r2SCAN+D3(BJ) gives BaLaTe₂ [R-3m] ((0001)-plane biaxial strain: +2%) a density of states within about 0.2 eV of the Fermi level of 0.523 states/eV per atom, a mean Fermi velocity of 5.131 10⁵ m/s, an energy relative to the unstrained cell of 5.220 meV/atom and a mean in-plane stress, positive in tension of 1.106 GPa.
PET-OMAD-S (machine-learned potential) gives Sc6BiSbPS3 [C2] a volume of 19.9 Å³/atom.
PET-OMAD-S (machine-learned potential) gives ZnY₂ScN [P4/mmm] a formation energy of -0.95 eV/atom.
DFT-PBEsol gives chalcopyrite cadmium tin diarsenide ([110] axis strained uniaxially by +1%) an energy relative to the unstrained cell of 0.570 meV/atom and a uniaxial stress, positive in tension of 0.651 GPa.
DFT (LDA) predicts that LaSc₂O₄I [P4/mmm] (remark: doubtful: the cell isn't fully relaxed) has an electron effective mass of 0.72 m_e.
DFT-PBEsol predicts that Hg₃Zn₃S₂Te₄ [P3m1] has an elastic constant C44 of 15.03 GPa, a Poisson's ratio (Hill average) of 0.346, a longitudinal speed of sound in a polycrystal of 3.255 km/s, a transverse speed of sound in a polycrystal of 1.579 km/s and an elastic Debye temperature of 173.8 K.
DFT-PBEsol predicts that Ca₅SeS₃Te [Cm] has a formation energy of -2.03 eV/atom.
DFT-r2SCAN gives Ti₂AlC MAX phase a resistivity from phonons at 300 K (in the basal plane) of 8.377 μΩ cm, a resistivity from phonons at 300 K (along c) of 32.77 μΩ cm, an electron-phonon coupling constant λ of 0.161 and an electrons' mean free path at 300 K of 15.70 nm. As measured, it has a resistivity of 36 μΩ cm (295 K) and a resistivity of 36 μΩ cm (211 MAX phase, 300 K).
DFT-r2SCAN predicts that In₃GaP₃Sb [Cm] (remark: without LO-TO splitting) has a highest zone-center phonon of 341 cm-1.
DFT-r2SCAN gives elemental potassium [Im-3m] a lattice constant a of 5.346 Å, a density of 0.850 g/cm³, a mean distance to the nearest neighbour of 4.630 Å, a shortest distance from K to its first shell of neighbours of 4.630 Å and a longest distance from K to its first shell of neighbours of 4.630 Å. As measured, it has a = 5.334 Å (bcc, 293 K) and a density of 860 kg/m³ (at STP).
DFT-PBEsol predicts that γ-TaNO ((100)-plane biaxial strain: -1.2%) has a static dielectric constant of 33.8.
DFT-PBEsol gives InGa₂Al₃As₆ [P3m1] (under biaxial strain of +4.5% in the (0001) plane, other dimensions fixed) an energy relative to the unstrained cell of 44.74 meV/atom and a mean in-plane stress, positive in tension of 6.091 GPa.
DFT-HSE06 gives BaTl₂Se₄ [Cccm] a volume of 33.0 Å³/atom.
DFT (LDA) predicts that D022 niobium trialuminide has a volume of 15.3 Å³/atom.
r2SCANh gives CsLi₂As [R-3m] a calculated band gap of 1.36 eV.
DFT-r2SCAN gives K2PtS2 [Immm] a lattice constant a of 3.617 Å, a lattice constant b of 7.106 Å, a lattice constant c of 9.402 Å, a density of 4.637 g/cm³, a mean distance to the nearest neighbour of 2.728 Å and a shortest distance from K to its first shell of neighbours of 3.261 Å. As measured, it has a = 3.59, b = 7.08, c = 9.37 Å (diffraction, on the paper's own axes).